DFT results

W2Mo2S5Se3 [Cm], freestanding sheet, 1-layer; r2SCAN+D3(BJ) (remark: doubtful); ionization energy: 5.5 eV
ordered Ga0.2Al0.8As [Imm2], neutral arsenic vacancy defect (next to 2 Al and 2 Ga), relative to the pure elements, supercell of 30 atoms; PET-OMat-S+D3(BJ) (machine-learned potential); formation energy: 3.4 eV
wurtzite GaN [P63mc], (10-10) surface, 5.6 Å film; PW91; E_vac − E_CBM: 4.0 eV [experimental value: electron affinity 4.06 eV ((10-10) face, scanning tunnelling spectroscopy in vacuum)]
Ba [Fm-3m], (111) surface, 7.1 Å film; GGA-PBEsol; work function φ: 2.4 eV [experimental value: Ba (Im-3m): work function 2.5 eV (approximate value, photoelectric)]
ullmannite-type PdSbTe; PET-MAD-S 1.6 (machine-learned potential); mean atomic volume: 24 Å3/atom [experimental value: volume 23.27 Å³/atom (diffraction)]
Hf2Si3C5 [P3m1], nitrogen atom occupying a carbon lattice site (site 5 of 5), substituted fraction x = 1/15; GGA-PBE (remark: doubtful: it includes the strain energy of another functional's geometry); ΔE_sub: -0.7 eV
InGaAlP3 [Imm2], selenium atom occupying a phosphorus lattice site (next to 2 Al and 2 In), substituted fraction x = 1/15; PET-OMat-S (machine-learned potential); ΔE_sub: -0.1 eV
GeSiO4 [P-421m], (100) surface, 8.6 Å film; GGA-PBE; E_vac − E_CBM: 5.3 eV
NiCuAl, (110) film, about 12 Å thick, with Sn for the outermost Al; r2SCAN meta-GGA; work function φ: 4.4 eV
ordered Mg0.5Zn0.5Se [R-3m], copper atom occupying a zinc lattice site, substituted fraction x = 1/7; GGA-PBE; lattice parameter a: 3.844 Å; c lattice constant: 18.79 Å; average distance from the dopant site to its 6 nearest neighbors: 2.666 Å; lattice volume change on a per-atom basis: -0.658 %
GaBP2(11-20) [R3m], film 3.5 angstroms in thickness; HSE06@PBE; E_vac − E_CBM: 3.8 eV
Ca2SbCl(11-20) [P3m1], film 4.6 angstroms in thickness; GGA-PBEsol; E_vac − E_CBM: 2.8 eV
Mg5Zn2O7 [C2/m], neutral Mg vacancy (site 3 of 3), 42-atom cell, from the pure elements; GGA-PBE; formation energy: 7.2 eV
MoCr2Si6 [C222], (001) surface, 19.3 Å film; r2SCAN meta-GGA (remark: doubtful: it includes the strain energy of another functional's geometry); E_surf: 2.0 J/m²
ordered Si1.5Ge0.5C(100) [C2], film 15.2 angstroms in thickness; PW91 (remark: doubtful: the gap is so narrow that the bands may be crossed or inverted); computed minimum direct band gap: 0.091 eV
rocksalt CsCl(110), film 12.5 angstroms in thickness; GGA-PBEsol; E_vac − E_CBM: 1.3 eV
FeB-type MnB [Pnma], (001) surface, 4.1 Å film; vdW-DF-C09 (remark: doubtful); N(E) within ~0.2 eV of EF: 0.439 states/eV per atom; spin polarization near EF: 41.51 %; maximum site-projected spin moment: 2.689 μ_B
CsCl-type MgY, lanthanum atom occupying an yttrium lattice site, substituted fraction x = 1/16; r2SCAN meta-GGA; ΔE_sub: 0.1 eV
Cs2MgCdBr6(10-10) [P-3m1], film 6.6 angstroms in thickness; GGA-PBEsol; E_surf: 0.1 J/m²
c-BN(110), film 9.0 angstroms in thickness; GGA-PBEsol; E_vac − E_CBM: 4.5 eV [experimental value: BN (cubic, F-43m): electron affinity -0.3 eV]
ordered ZnS0.5Se0.5 [P-4m2], neutral copper interstitial, calculated in a cell of 32 atoms; GGA-PBEsol; maximum host-atom displacement: 0.116 Å
Heusler Ru2FeSn, neutral iron-on-ruthenium antisite defect, relative to the pure elements, supercell of 32 atoms; r2SCAN+rVV10 (remark: doubtful: it includes the strain energy of another functional's geometry); formation energy: 0.5 eV
WMo2S6 [Cm], freestanding sheet, 1-layer; PBE+D3(BJ); heat of formation: -0.9 eV per atom
orthorhombic Ni3Sn2(100), film 7.1 angstroms in thickness; r2SCAN meta-GGA; work function φ: 4.6 eV